Crystal & Space group & System & Theory & Remark & Result & experiment \\
\hline
Mg4ZnS5 & R3m, #160 & - & HSE06 hybrid DFT & - & net magnetic moment μ 0.00 μB per atom & - \\
LiErS2 & R-3m & - & r²SCAN+rVV10 & - & theoretical density 5.05 g/cm^3; formation energy with respect to competing phases -69 meV atom⁻¹ & - \\
Ca4ZrN4 & P-1, #2 & - & r2SCAN meta-GGA & - & net magnetic moment μ 0.00 μB per atom & - \\
CaSeO3 & P21/c & - & r2SCAN meta-GGA & - & net magnetic moment μ 0.00 μB per atom & - \\
beta-Sn & I4_1/amd, #141 & - & r2SCAN meta-GGA & - & theoretical density 7.15 g/cm^3; formation energy with respect to competing phases 126 meV atom⁻¹; cohesive energy per atom 3.13 eV atom⁻¹; Fermi-level density of states 0.44 per eV per atom & density 7.28 g/cm³ (body-centred tetragonal), cohesive energy 3.12 eV per atom (0 K) \\
Hf2AlSi2 & P4/mbm, #127 & - & r2SCAN meta-GGA & - & formation energy from the elements -0.57 eV atom⁻¹ & - \\
(130)-oriented Nb4GaC2 surface & Cmcm, #63 & - & r2SCAN meta-GGA & - & surface energy 2.08 J/m² & - \\
AcNiZn2 & Cmcm, #63 & - & r2SCAN meta-GGA & - & theoretical density 8.66 g/cm^3; formation energy with respect to competing phases -13 meV atom⁻¹; cohesive energy per atom 3.12 eV atom⁻¹; Fermi-level density of states 0.46 per eV per atom & - \\
VFe4Co & P4/mmm, #123 & - & r2SCAN meta-GGA & - & theoretical density 7.78 g/cm^3; formation energy with respect to competing phases 20 meV atom⁻¹; cohesive energy per atom 4.81 eV atom⁻¹; Fermi-level density of states 0.50 per eV per atom & - \\
MgZnSe2 & I-42d, #122 & - & AFQMC on cohesion (against r²SCAN) & - & ΔE_coh (AFQMC − DFT) 0.01 eV atom⁻¹ & - \\
Fe2Co3Ga & P-3m1, #164 & - & r2SCAN meta-GGA & - & modulus of elasticity in shear 113 GPa; elastic modulus 286 GPa & - \\
PbB2Se4 & I422, #97 & - & derived from G0W0@r²SCAN & - & calculated smallest direct gap from G₀W₀, neglecting the electron–hole interaction 3.04 eV & - \\
wolframite-type ScTaO4 & P2/c & - & HSE06 hybrid DFT & - & calculated E_gap 5.81 eV & - \\
AgSn3Te4 & Pm-3m & - & r²SCAN+rVV10 & - & cell volume per atom 29.5 Å³ per atom & - \\
(101)-oriented Ca2Sb surface & I4/mmm, #139 & - & r²SCAN+rVV10 & - & surface energy 0.76 J/m² & - \\
CdGeN2 & Pna21 & - & r²SCAN+rVV10 & - & net magnetic moment μ 0.00 μB per atom & - \\
BaFe2(SeO3)4 & P2/c, #13 & - & HSE06 hybrid DFT & - & cell volume per atom 15.0 Å³ per atom & volume 14.66 Å³/atom (diffraction) \\
TlTaS3 & Pnma & - & r²SCAN+rVV10 & - & formation energy from the elements -0.96 eV atom⁻¹ & - \\
Pd4B & C2/c & - & r2SCAN meta-GGA & - & formation energy from the elements -0.25 eV atom⁻¹ & - \\
K2NiF4-type Sr2RuO4 & - & - & r2SCAN meta-GGA & - & incompressibility 147 GPa & - \\
Magnéli phase V6O11 & - & - & r²SCAN+U+rVV10 & - & incompressibility 205 GPa & - \\
Cd3Te2S & P3m1 & - & HSE06 hybrid DFT & - & calculated minimum direct energy gap 0.99 eV & - \\
MgZr3O & Cmcm & (001) surface & r2SCAN meta-GGA & - & surface energy 1.54 J/m² & - \\
InTeS & P21/c & (110) surface & r²SCAN+rVV10 & - & surface energy 0.32 J/m² & - \\
Ba3La4O9 & R3, #146 & - & r2SCAN meta-GGA & - & formation energy from the elements -3.29 eV atom⁻¹ & - \\
LiCuO & I4/mmm, #139 & - & HSE06 hybrid DFT & - & calculated minimum direct energy gap 2.99 eV & - \\
Fe2NiB & I-4 & - & r2SCAN meta-GGA & - & net magnetic moment μ 1.39 μB per atom & - \\
Ni2Ta8O15 & C2/c, #15 & - & r2SCAN meta-GGA & - & largest local moment 0.21 Bohr magnetons; saturation magnetization 0.00 T & - \\
Mg2PtSi & P6_3/mmc, #194 & - & r2SCAN meta-GGA & - & formation energy from the elements -0.66 eV atom⁻¹ & - \\
Cd4Te2SeS & I-4, #82 & - & r2SCAN meta-GGA & - & formation energy from the elements -0.66 eV atom⁻¹ & - \\
PbPr2Si2Se8 & Cc & - & HSE06 hybrid DFT & 4f levels left out & calculated minimum direct energy gap 2.68 eV; calculated band gap in the presence of spin-orbit coupling 2.27 eV & - \\
Li2Mn3TiO8 & C2/m, #12 & - & derived from the RPA on the spins' coupling (on r²SCAN+U's orbitals) & - & RPA stabilization energy of the lowest antiferro- or ferrimagnetic order over FM 26 meV per magnetic atom & - \\